Computed values

* H4POCl in Cm: r2SCAN+D4 net magnetic moment μ 0.00 μB per atom
* Fe4IrPtSi2 in P-4m2, tetragonal: r²SCAN volume 12.5 Å³ per atom
* Ba2ClSb in Pnma, orthorhombic: HSE calculated minimum direct band gap 1.16 eV
* Cr3O13Zn4 in P-43m, cubic: r2SCAN+U volume 26.1 Å³ per atom
* AlLi2MoO4 in P4_122, tetragonal: r2SCAN+U E_form -2.53 eV/atom
* PtRhSr in Imma, orthorhombic: r²SCAN net magnetic moment μ 0.00 μB per atom
* CH2PN in Cm, monoclinic: r2SCAN+D4 volume 16.6 Å³ per atom
* LiPt2 in Fd-3m, cubic: the RPA on formation and cohesion (on PBEsol's orbitals) RPA-calculated E_form -0.34 eV/atom
* AcBiO3 in P4/nmm: r2SCAN+rVV10 net magnetic moment μ 0.00 μB per atom
* PbV2O6 in C2/m: HSE calculated bandgap 3.36 eV [measured: PbV2O6 (Pnma): band gap 2.6 eV]
* HfLuRh2 in Fm-3m, cubic: GGA-PBE compression modulus 148 GPa
* HgPdF6 in R-3: HSE calculated minimum direct band gap 3.65 eV
* BaAgP in P63/mmc: HSE E_form -0.85 eV/atom
* CsF6Mn2 in Pnma, orthorhombic: r2SCAN+U calculated minimum direct band gap 0.57 eV
* CaS2Sn in Pmmn, orthorhombic: vdW-DF-cx volumetric mass density 3.92 g/cc
* La4Mo2O9 in I-4, tetragonal: GGA-PBE volumetric mass density 6.09 g/cc, energy relative to competing phases 44 meV per atom, cohesive energy Ec 6.71 eV/atom